Crystal & Space group & System & Method & V/N [A^3/atom] & experiment \\
\hline
ordered Si₀.₅Sn₀.₅ & Cm & +1.5% biaxial strain in the (001) plane & PET-OMAD-S (machine-learned potential) & 26.9 & - \\
BiGaIn₂Sb₂ & Cm & - & PET-MAD-S 1.6 (machine-learned potential) & 33.9 & - \\
BGaN₂ & P3m1 & - & LDA & 8.6 & - \\
FeCoPtNi & Pmmm & - & PET-OMat-S (machine-learned potential) & 12.4 & - \\
half-Heusler BiPtY & - & -3% biaxial strain in the (111) plane & LDA & 23.2 & - \\
cubic SrTiO3 & Pm-3m & -0.8% uniaxial strain along [110] & r2SCAN+rVV10 & 11.9 & unstrained SrTiO3 (Pm-3m): volume 11.91 Å³/atom (diffraction) \\
ordered VS₀.₅Se₁.₅ & P3m1 & -1% biaxial strain in the (0001) plane & PBE+D3(BJ) & 18.3 & - \\
ordered PbS₀.₅Se₀.₅ & R3̄m & -1% uniaxial strain along [1-100] & PBE & 28.4 & - \\
α-quartz O₂Si & P3₂21 & - & Tersoff (force field) & 13.7 & volume 12.62 Å³/atom (diffraction) \\
ordered Ge₀.₈₇₅Si₀.₁₂₅ & Amm2 & - & GFN1-xTB (tight binding) & 24.0 & - \\
ordered Hf₀.₅Ti₀.₅Si₂ & Amm2 & -1.5% uniaxial strain along [001] & PBE & 15.3 & - \\
Mn₂PbSb & P6̄m2 & - & PET-OMat-S (machine-learned potential) & 21.6 & - \\
Ga7AlP8 & P3m1 & - & MACE-MPA-0 (machine-learned potential) & 21.0 & - \\
Ga₂InO₆Sc & P3̄m1 & - & PBE & 11.8 & - \\
La₂Si₃Y₂ & P6̄m2 & at 4.5 GPa & PET-OMAD-S (machine-learned potential) & 28.3 & - \\
NbO₈ScSi₂ & I4̄m2 & -2.4% biaxial strain in the (110) plane & LAK & 10.3 & - \\
Co₃O₆Te & R3̄ & - & PBEsol & 10.8 & Co3O6Te (C2/c): volume 11.28 Å³/atom (292 K, diffraction) \\
N₂SnZn & P3m1 & - & PET-OMat-S (machine-learned potential) & 14.1 & - \\
Al₃As₄Ga₄N₃ & R3m & - & PBE & 18.0 & - \\
C₂N₃Ti₄V & R3m & - & LDA & 9.2 & - \\
alpha-AlHO₂ & - & - & PET-OMAD-S+D3(BJ) (machine-learned potential) & 7.2 & volume 7.38 Å³/atom (diffraction) \\
C₂HfW & R3̄m & - & PBE & 11.3 & - \\
PtS₄Ti & C2/m & - & PBE+D3(BJ) & 18.3 & - \\
CrO₄W & Cmmm & +1.5% uniaxial strain along [001] & PBE & 10.8 & - \\